crystal & space group & system & method & remark & result & experimental value \\
\hline
CdInSbTe & R3m & - & SCAN+rVV10 & - & cell volume per atom 34 Å^3/atom & - \\
Mo-Cu compound Mo4Cu & P-1 & - & PBEsol+DMFT & - & calculated band gap 0.0 eV & - \\
sodium indium iodide (NaIn2I3) & Immm & under biaxial strain of -4.5% in the (010) plane & DFT (PBEsol) & - & average electronic part of the relative permittivity 7.349; static refractive index n(0) averaged over directions 2.711 & - \\
Ba4Y3BiO10 & P1 & - & SevenNet-0+D3(BJ) (machine-learned potential) & - & formation enthalpy -2.8 eV atom⁻¹ & - \\
Zn2Hg4Se5Te & P3m1 & (10-10)-plane biaxial strain: +3%, cell clamped out of plane & PET-MAD-S 1.6 (machine-learned potential) & without LO-TO splitting & ω_max(Γ) 200 cm⁻¹ & - \\
SrAg2S2 & P-3m1 & - & PBEsol on HSE06 bands + SOC & - & electron mobility averaged over all directions at 300 K 193.4 cm² V⁻¹ s⁻¹; electron mobility perpendicular to the c axis at 300 K 188.7 cm² V⁻¹ s⁻¹; c-axis electron mobility at 300 K 202.8 cm² V⁻¹ s⁻¹ & - \\
α-Li2O & - & +4.5% [001] uniaxial strain & BEEF-vdW & - & E_strained − E_unstrained 11.27 meV per atom; uniaxial stress (tension positive) 9.124 GPa & - \\
Mg5CdS2Se2Te2 & P1 & - & DFT (PBEsol) & - & static dielectric constant 8 & - \\
copper sulfide (Cu3S2) & R32 & - & DFT (PBEsol) & doubtful & phonon-limited in-plane resistivity ρ_ab at 300 K 134.7 micro-ohm cm; ρ_c (phonon-limited, 300 K) 179.8 micro-ohm cm; electron-phonon coupling parameter 1.133; conduction-electron mean free path at 300 K 1.154 nm & - \\
lanthanum gold antimonide (LaAu4Sb) & F-43m & - & DFT (r2SCAN) & - & shear modulus (VRH average) 7.86 GPa; VRH Young's modulus 23.02 GPa; elastic constant C11 119.8 GPa; elastic constant C12 100.1 GPa; elastic constant C44 6.76 GPa; Poisson's ratio ν_H in the Hill approximation 0.464 & - \\
wurtzite CdSe & - & under biaxial strain of +1% in the (10-10) plane & DFT (PBEsol) & without LO-TO splitting & ω_max(Γ) 181 cm⁻¹ & - \\
ordered CuAlS0.5Se1.5 & C2 & - & rVV10+U & without LO-TO splitting & ω_max(Γ) 390 cm⁻¹ & - \\
Nb-Rh-Ga compound NbRh3Ga2 & P4/mmm & - & hybrid DFT (HSE06) & - & lowest optical phonon frequency at Γ (imaginary shown as negative) 97.07 cm⁻¹ & - \\
BaSr2SiO5 & Fmmm & - & rigid-ion Morse (force field) & - & shear modulus (VRH average) 33.97 GPa; VRH Young's modulus 86.77 GPa; ω_max(Γ) of the simulation cell 906.8 cm⁻¹; Poisson's ratio ν_H in the Hill approximation 0.277; longitudinal sound velocity v_l (polycrystalline) 4.713 km/s; polycrystalline transverse sound velocity 2.616 km/s & - \\
Ba2ScAgO4 & P4/mmm & - & DFT (r2SCAN) & - & electron effective mass 1.54 mₑ & - \\
Sr2AgAuCu2Si4 & C222 & - & PBEsol+SOC & - & electronic density of states near the Fermi level (within about 0.2 eV) 0.313 states/eV per atom & - \\
LiPS & P2_1/m & - & r2SCAN+rVV10 & without LO-TO splitting & ω_max(Γ) 509 cm⁻¹ & - \\
Ca3Sn & Pm-3m & - & hybrid DFT (HSE06) & - & calculated band gap 0.0 eV & - \\
ordered Ge0.7Si0.3 & R3m & - & hybrid DFT (HSE06) & - & electron effective mass 0.23 mₑ & - \\
NaHf2N3 & P-3m1 & +1% biaxial strain in the (0001) plane, other dimensions held & hybrid DFT (HSE06) & - & lowest optical phonon frequency at Γ (imaginary shown as negative) 67.71 cm⁻¹ & - \\
Pd-Ag-Au-In compound Pd6AgAu3In2 & Cm & - & PET-MAD-S 1.6 (machine-learned potential) & - & lowest optical phonon frequency at Γ (imaginary shown as negative) 61.80 cm⁻¹ & - \\
ordered LiMgIn0.5Ga0.5O3 & C2 & - & DD-RSH-CAM & - & calculated band gap 6.3 eV & - \\
Rb2MoF4Br2 & I4/mmm & - & DFT (PBEsol) & - & net magnetization 0.2 μB/atom & - \\
zinc telluride (ZnTe) & P6_422 & - & SevenNet-0+D3(BJ) (machine-learned potential) & - & cell volume per atom 25 Å^3/atom & ZnTe (F-43m): volume = 28.08 Å³/atom (diffraction) \\